DFT results

Formula; Space group; System; measured; Functional; Remark; Result
SnGeSeTe; Pm; -; -; HSE06@PBE; -; calculated bandgap 0.62 eV
trigonal CdMnAsCl; #156; in the CdZnAsCl lattice; -; DFT-LDA; -; largest atomic spin magnetic moment 4.733 μB
trigonal MgGeN2; #156; -; MgGeN2 (Pna21): band gap 4.28 eV (film, optical transmittance); PBE+D3; -; calculated minimum direct band gap 0.193 eV
trigonal LaYCo2O6; #164; -; -; SevenNet-l3i5 (machine-learned potential); "not the ground state; without LO-TO splitting"; highest-frequency Γ mode without LO–TO splitting 802 cm⁻¹
zincblende ZnSe; -; +2% (001) biaxial strain; -; GGA-PBEsol; -; lowest zone-center optical phonon frequency (negative if imaginary) 201.8 cm⁻¹
monoclinic NaSb; #14; -; volume 29.80 Å³/atom (diffraction); PET-OMat-S (machine-learned potential); -; average volume per atom 30.6 Å^3/atom
ScNi2; Fd-3m; -; -; GGA-PBEsol; without LO-TO splitting; highest-frequency Γ mode without LO–TO splitting 356 cm⁻¹
Li2GaAlO4; C2/m; -; -; HSE06@PBE; -; calculated minimum direct band gap 6.538 eV
trigonal SnTi4C3Ge2; #156; -; -; GGA-PBEsol; -; average volume per atom 16.2 Å^3/atom
monoclinic In3GaAl2N6; #8; -1% (100) biaxial strain; -; PBE+D3; -; electron effective mass m* 0.13 m_0
Al2AsSb; P-4m2; -2% biaxial strain in the (001) plane; -; BLYP; -; calculated minimum direct band gap 0.848 eV
RuIrNi; P3m1; -; -; GGA-PBE; doubtful; largest atomic spin magnetic moment 0.176 μB
HfS2; -; 2D sheet, -1% uniaxial strain along the shortest lattice vector; -; HSEsol; -; ionisation energy 6.96 eV
SiGe5Sb8; Pm; -; -; DFT-LDA; -; formation energy from the elements 0.29 eV/atom
cubic Ir3MnN; #221; -; -; PET-OMat-S (machine-learned potential); not the ground state; incompressibility 224 GPa
monoclinic CdHg4ZnTe6; #8; -; -; GGA-PBEsol; -; formation energy from the elements -0.22 eV/atom
cubic CsRu2O6; #227; -; -; GGA-PBEsol; -; "calculated density 5.613 g cm⁻³; mean distance to the closest neighbouring atom 2.031 angstrom; lattice parameter along the a axis 10.07 angstrom; average distance from the Ru site to its 6 nearest neighbors 1.895 angstrom"
trigonal GaBP2; #156; -; -; PET-OMAD-S (machine-learned potential); -; formation energy from the elements -0.16 eV/atom
TiS2; P-3m1; +1.5% biaxial strain in the (0001) plane; unstrained TiS2 (P-3m1): volume 19.14 Å³/atom (diffraction); GFN1-xTB (tight binding); doubtful: it relaxed to a cell whose proportions differ from the given one's by over 8%; average volume per atom 17.7 Å^3/atom
hexagonal CaIn2; #194; +1.2% (0001) biaxial strain; -; MACE-MPA-0 (machine-learned potential); -; average volume per atom 27.6 Å^3/atom
W2Mo2S7Se; Pm; -0.5% biaxial strain in the (001) plane; -; DFT-LDA; doubtful: the k-points may have missed a band edge, or a crossing of bands; calculated bandgap 0.76 eV
monoclinic TiTaNbN3; #12; -; -; GGA-PBEsol; -; density of states N(E) averaged over approximately EF ± 0.4 eV 0.436 states/eV per atom
trigonal LiCrTe2; #164; -; -; PET-OMat-S (machine-learned potential); -; incompressibility 43 GPa
trigonal ordered Sn0.125Si0.375Ge0.5; #156; -0.5% (11-20) biaxial strain; -; GGA-PBE; -; density of states N(E) averaged over approximately EF ± 0.2 eV 0.025 states/eV per atom